DFT results

compound  symmetry  case  functional  remark  result  lab value
AuPt2Zn  #119  (001)-plane biaxial strain: -2%  r2SCAN  -  calculated band gap E_g 0.00 eV  -
BaSn2  #62  -  r2SCAN  -  cell volume per atom 37.3 Å³ per atom  BaSn2 (P-3m1): volume 34.65 Å³/atom (293 K, diffraction)
Ni2CuAl3  #164  constrained to the Pd2CuAl3 lattice  r2SCAN  -  lowest zone-center optical phonon frequency (negative if imaginary) 80.45 cm^-1  -
Li2HgGeS2Te2  #5  -  MACE-MPA-0 (machine-learned potential)  without LO-TO splitting  ω_max(Γ) 334 cm^-1  -
ZrMoP  #189  -  MACE-MPA-0 (machine-learned potential)  -  formation energy per atom -1.00 eV/atom  -
Ba4Au  Pm-3m  -  WC  -  formation energy per atom -0.28 eV/atom  -
Mo2Al  P-3m1  -  r2SCAN  -  cell volume per atom 15.3 Å³ per atom  -
PBiO5  #15  -  r2SCAN  -  average distance from the P site to its 4 nearest neighbors 1.540 angstrom  -
In4NPAs2  #82  -  r2SCAN50  -  cell volume per atom 23.0 Å³ per atom  -
ordered Cd0.5Hg0.5S  #122  (100)-plane biaxial strain: +0.5%  PBEsol  without LO-TO splitting  ω_max(Γ) 284 cm^-1  -
CaMgTe2  #166  (0001)-plane biaxial strain: -1.2%  r2SCAN  -  (0001) out-of-plane strain 0.816 %  -
Nb5In  #123  -  r2SCAN+SOC  -  cell volume per atom 18.6 Å³ per atom  -
KIrSe2  #164  -  MACE-MPA-0 (machine-learned potential)  -  formation energy per atom -0.63 eV/atom  -
ordered V2Te0.5Se0.5  #74  -  HSEsol  -  calculated band gap E_g 0.00 eV  -
YScInN3  #107  (001)-plane biaxial strain: -0.8%  r2SCAN  -  lattice parameter a 3.307 angstrom; unit-cell edge length c 14.17 angstrom; theoretical density 6.233 g/cc; average nearest-neighbour interatomic distance 2.275 angstrom; d_min(Sc–first shell) 2.247 angstrom; longest Sc bond length in the first coordination shell 2.338 angstrom  -
rock salt lead(II) telluride  #225  -  WC  -  calculated direct band gap 0.736 eV  smallest direct gap 0.32 eV (rocksalt, 300 K, direct)